DFT results

| crystal | space group | case | theory | EA [eV] | observed |
|---|---|---|---|---|---|
| MgO | Fm-3m | (110) surface, 10.4 Å film | r2SCAN meta-GGA | 2.14 | MgO (Fm-3m): electron affinity = 1.2 eV |
| galena (PbS) | Fm-3m | (001) surface, 11.8 Å film | DFT (PBEsol) | 3.31 | PbS (Fm-3m): electron affinity = 4.6 eV (300 K) |
| LiCl | - | (110) film, film thickness ~7 Å | PW91 | 1.74 | - |
| β-InSe | - | sheet, 2 ML | PBE+D3(BJ) | 4.59 | InSe (layered, R3m): electron affinity = 4.45 eV (few layers) |